Rb₂TiO₃ (rubidium metatitanate) (space group I4mm, #107) / HSE06 hybrid DFT / theoretical least direct gap: 3.38 eV
Ba₂Si (dibarium silicide) (space group Fm3̄m, #225) / HSE06 hybrid DFT / theoretical least direct gap: 0.39 eV / density: 3.93 g/cm³ / energy above competing phases: 31 meV/atom
Ga₁₂P₁₀Se₂S (space group P2₁, #4) / HSE06 hybrid DFT / theoretical least direct gap: 2.46 eV / density: 4.19 g/cm³
NaAlS₂ (sodium aluminum sulfide) (space group Cc, #9) / HSE06 hybrid DFT / theoretical least direct gap: 4.36 eV
KNa₂BiF₆ (potassium sodium bismuth fluoride) (space group R3, #146) / r2SCAN meta-GGA / theoretical least direct gap: 5.38 eV
LiWO₃(OH)·H₂O (space group P2₁, #4) / HSE06 hybrid DFT / theoretical least direct gap: 4.12 eV
GaLiSiTe₄ (space group I4̄, #82) / r2SCAN meta-GGA / theoretical least direct gap: 2.27 eV
Ti₂O₆Te (space group P31m, #157) / HSE06 hybrid DFT / theoretical least direct gap: 3.32 eV
CsMgBr3 (space group P63/mmc) / HSE06 hybrid DFT / theoretical least direct gap: 5.46 eV
(HF)3(NF3) (space group P1) / HSE06 hybrid DFT / theoretical least direct gap: 9.29 eV
AlBaGeH (space group P3m1, #156) / HSE06 hybrid DFT / theoretical least direct gap: 1.67 eV / density: 4.62 g/cm³ / energy above competing phases: -89 meV/atom
N₂S₃O (space group Cc, #9) / HSE06 hybrid DFT / theoretical least direct gap: 3.17 eV
rutile zinc fluoride, non-spin-polarized / r2SCAN meta-GGA / theoretical least direct gap: 4.28 eV; vs lab value: ZnF2 (P42/mnm): band gap 7.0 eV
Sc₂Cu₂Ba₃O₅S₂ (space group I4/mmm, #139) / HSE06 hybrid DFT / theoretical least direct gap: 2.97 eV; vs lab value: band gap 3.27 eV (powder, diffuse reflectance)
KGeCl₃ (potassium germanium chloride) (space group R3̄, #148) / HSE06 hybrid DFT / theoretical least direct gap: 4.61 eV
Ba2SeS3 (space group P1) / r2SCAN+rVV10 / theoretical least direct gap: 1.70 eV